Simulation summary

Task: estimate the rev-vdW-DF2 result for TiTe2 in P63mc.
Answer: average volume per atom 27 Å^3/atom
In the lab, TiTe2 (P-3m1) shows a volume of 26.76 Å³/atom (diffraction).

Q: What does DFT (r2SCAN) give for Pb2V in Fddd?
A: The average volume per atom is 22 Å^3/atom.

Q: What does DFT (PBEsol) give for rock-salt AlP in Fm-3m?
A: The average volume per atom is 16 Å^3/atom.

Q: What does DFT (PBEsol) give for CCo2Sc in P6222 (external pressure of 5 GPa)?
A: The average volume per atom is 11 Å^3/atom.

Q: What does PET-MAD-S 1.6+D3(BJ) (machine-learned potential) give for Mg2Al2Se5 in P-3m1?
A: The average volume per atom is 23 Å^3/atom.

Task: estimate the hybrid DFT (HSE06) result for Ag2Ta5W in P-4m2.
Answer: average volume per atom 17 Å^3/atom

Task: estimate the DFT (r2SCAN) result for PPtY in P-6m2.
Answer: average volume per atom 19 Å^3/atom

Task: estimate the MACE-MPA-0 (machine-learned potential) result for AgO3RbSn2 in R-3m.
Answer: average volume per atom 22 Å^3/atom